DFT results

CaMg4Yb (space group P-6m2) / PET-OMat-S (machine-learned potential) / bulk modulus B: 35 GPa
fcc Cu / DFT-PBEsol / bulk modulus B: 164 GPa; vs experiment: bulk modulus = 137.8 GPa
CNNbTa (space group P3m1) / PET-OMAD-S (machine-learned potential) / bulk modulus B: 235 GPa
CN7Zr8 (space group C2/m) / PET-MAD-S 1.6 (machine-learned potential) / bulk modulus B: 212 GPa
ordered InTe0.5Se0.5 (space group R3m) / DFT (LDA) / bulk modulus B: 31 GPa
Be4CdSSe4 (space group Imm2) / DFT-PBEsol / bulk modulus B: 75 GPa
AgAlB4C4 (space group P2/m) / PET-MAD-S 1.6 (machine-learned potential) / bulk modulus B: 151 GPa
NiPb2 (space group Pnnm) / DFT-PBE / bulk modulus B: 47 GPa
GaAlN2 (space group Pmn21) / PET-OMat-S (machine-learned potential) / bulk modulus B: 180 GPa
GeO4Zr (space group Cmmm) / SevenNet-0 (machine-learned potential) / bulk modulus B: 196 GPa; vs experiment: GeO4Zr (I41/a): bulk modulus = 238 GPa (high-pressure angle-dispersive powder X-ray diffraction)
ordered GaAs0.75P0.25 (space group P-43m) / GFN1-xTB (tight binding) / bulk modulus B: 61 GPa
FeGa2 (space group P4/mmm) / MACE-MPA-0 (machine-learned potential) / bulk modulus B: 91 GPa
AlO4ScZn (space group R3m) / MACE-MPA-0 (machine-learned potential) / bulk modulus B: 149 GPa
HfN8Si4Ti (space group Pm) / PET-OMAD-S (machine-learned potential) / bulk modulus B: 170 GPa
Hg3SeTe2 (space group P3m1) / PET-OMAD-S (machine-learned potential) / bulk modulus B: 43 GPa
Na4O4Pt (space group I4/m) / SevenNet-0 (machine-learned potential) / bulk modulus B: 24 GPa
InN2Tl (space group Cm) / PET-OMAD-S (machine-learned potential) / bulk modulus B: 115 GPa
TaZrC2 (space group R-3m), on the lattice of TaNbC2 / DFT-PBEsol / bulk modulus B: 377 GPa
Li3N (space group P6/mmm) / DFT-PBE / bulk modulus B: 54 GPa
wurtzite BP / PET-OMAD-S (machine-learned potential) / bulk modulus B: 162 GPa; vs experiment: BP (cubic, F-43m): bulk modulus = 165 GPa
O6SnSr2Ta (space group P4/mmm) / SevenNet-0 (machine-learned potential) / bulk modulus B: 132 GPa
CsBa2PCl2 (space group P-6m2) / PET-OMat-S (machine-learned potential) / bulk modulus B: 23 GPa
ordered Mg0.5Zn0.5Te (space group R3m) / PET-MAD-S 1.6 (machine-learned potential) / bulk modulus B: 40 GPa
MnNbGe2 (space group P21) / PET-OMat-S (machine-learned potential) / bulk modulus B: 126 GPa
ordered MgS0.25Te0.75 (space group P-4m2) / DFT-PBE / bulk modulus B: 38 GPa
rocksalt HfN (space group Fm-3m) / DFT-r2SCAN / bulk modulus B: 292 GPa; vs experiment: bulk modulus = 306 GPa (rock salt)
AlGa2InO6 (space group R3) / DFT-PBE / bulk modulus B: 185 GPa
AuAlSb4O12 (space group P2/m) / SevenNet-l3i5 (machine-learned potential) / bulk modulus B: 132 GPa
Al6BGaP8 (space group P-42m) / PET-OMAD-S (machine-learned potential) / bulk modulus B: 89 GPa
Ba3CaN2O (space group P4/mmm) / MACE-MPA-0 (machine-learned potential) / bulk modulus B: 49 GPa
Al2SbAs (space group P-4m2) / DFT-PBE / bulk modulus B: 57 GPa
AsBa6BiNa2O12 (space group R-3) / MACE-MPA-0+D3(BJ) (machine-learned potential) / bulk modulus B: 77 GPa